Calculated properties

Task: estimate the optB86b-vdW result for the (001) facet of rutile tin dioxide (6.5 Å slab).
Answer: ionization potential (IP) 7.05 eV
As measured, SnO2 (P42/mnm) has an ionisation energy of 8.6 eV.

Q: What does DFT-PBE give for the (110) surface of zinc-blende AlP [F-43m] (3.9 Å film)?
A: The ionization potential (IP) is 5.89 eV.

Q: What does DFT-PBE give for the (110) facet of tetragonal Ba$_3$ZnP$_2$S [P4/mmm] (6.6 Å slab)?
A: The ionization potential (IP) is 3.33 eV.

Task: estimate the DFT-PBE result for the (11-20) surface plane of hexagonal KSn2AsBr2 [#187] (4.2 Å thick film).
Answer: ionization potential (IP) 4.43 eV

Task: estimate the DFT-PBE result for a sheet of Al3In2GaTe2Se4 (remark: doubtful).
Answer: ionization potential (IP) 5.81 eV

Task: estimate the DFT-PBEsol result for the (110) surface of LaSO [Cmce] (10.7 Å film).
Answer: ionization potential (IP) 3.53 eV

Q: What does DFT-PBE give for the (110) surface of rutile TiO2 [P42/mnm] (13.0 Å film)?
A: The ionization potential (IP) is 7.38 eV.
In the lab, it shows an ionisation energy of 8.2 eV ((110) face).

Q: What does DFT-PBEsol give for the (11-20) facet of trigonal Ga$_2$BAs$_3$ [P3m1] (5.8 Å slab)?
A: The ionization potential (IP) is 5.00 eV.